Q: What does MACE-MPA-0 (machine-learned potential) give for Co3Ni (P2/m, #10)?
A: The ΔE_f is 0.00 eV per atom.

Q: What does optB88-vdW give for PdPbBi (I4mm, #107)?
A: The ΔE_f is -0.14 eV per atom.

Q: What does GGA-PBEsol give for ZrMoO5 (Pm)?
A: The ΔE_f is -2.56 eV per atom.

Task: estimate the revTPSS result for In2Ga2S3Se (P3m1) (remark: doubtful: it includes the strain energy of another functional's geometry).
Answer: ΔE_f -0.51 eV per atom

Q: What does PBE+D3 give for In3GaSe3S (P3m1) (remark: doubtful: it includes the strain energy of another functional's geometry)?
A: The ΔE_f is -0.57 eV per atom.

Task: estimate the SevenNet-0 (machine-learned potential) result for ordered VGe0.5Sn0.5 (R3m, #160).
Answer: ΔE_f 0.35 eV per atom

Q: What does DFT-LDA give for ordered TiS0.5Se1.5 (P3m1, #156)?
A: The ΔE_f is -1.24 eV per atom.

Task: estimate the SevenNet-0 (machine-learned potential) result for Ni4CuIn5 (P4/m, #83).
Answer: ΔE_f -0.09 eV per atom

Q: What does GGA-PBE give for ordered Hf0.5Ti0.5Ge (Pmmn, #59)?
A: The ΔE_f is -0.46 eV per atom.

Task: estimate the DFT-LDA result for B2NAs (C2/m) (remark: doubtful: it includes the strain energy of another functional's geometry).
Answer: ΔE_f -0.23 eV per atom

Task: estimate the GGA-PBE result for MnFeNi (P3m1, #156) (remark: doubtful: it includes the strain energy of another functional's geometry).
Answer: ΔE_f 0.09 eV per atom

Q: What does PBE+D3(BJ) give for In2GaP2Sb (P3m1)?
A: The ΔE_f is -0.13 eV per atom.

Task: estimate the GGA-PBE result for Co4HfTiGe4 (Cmmm).
Answer: ΔE_f -0.33 eV per atom

Q: What does GGA-PBE give for orthorhombic perovskite potassium niobium oxide (starting from the Pm structure)?
A: The ΔE_f is -2.56 eV per atom.
Experimentally, KNbO3 (Amm2) has a formation enthalpy of -1336 kJ/mol (orthorhombic perovskite, powder, 298 K, oxide melt solution calorimetry with thermochemical cycle).

Task: estimate the GGA-PBE result for Ga6P4AsSb (Cm).
Answer: ΔE_f -0.32 eV per atom

Q: What does GGA-PBEsol give for ordered In0.8Al0.2P (R3m, #160)?
A: The ΔE_f is -0.26 eV per atom.

Task: estimate the SevenNet-l3i5 (machine-learned potential) result for YTaAg2Cu8 (R3m, #160).
Answer: ΔE_f -0.08 eV per atom

Q: What does PET-OMat-S (machine-learned potential) give for Hf3TaN4 (R-3m, #166)?
A: The ΔE_f is -1.59 eV per atom.

Task: estimate the PET-OMat-S+D3(BJ) (machine-learned potential) result for ordered WS1.5Te0.5 (Imm2, #44).
Answer: ΔE_f -0.72 eV per atom

Task: estimate the r²SCAN+rVV10 result for MgSnO2 (P4/nmm).
Answer: ΔE_f -1.98 eV per atom

Task: estimate the SevenNet-l3i5 (machine-learned potential) result for Co2RhNiP2 (P-62m, #189).
Answer: ΔE_f -0.51 eV per atom

Q: What does GGA-PBE give for monoclinic barium bismuthate (C2/m, #12)?
A: The ΔE_f is -1.84 eV per atom.

Q: What does GGA-PBE give for Pb3Ge5 (P3m1, #156)?
A: The ΔE_f is 0.21 eV per atom.

Task: estimate the PET-OMat-S (machine-learned potential) result for Nb3IrSi4 (Pm, #6).
Answer: ΔE_f -0.45 eV per atom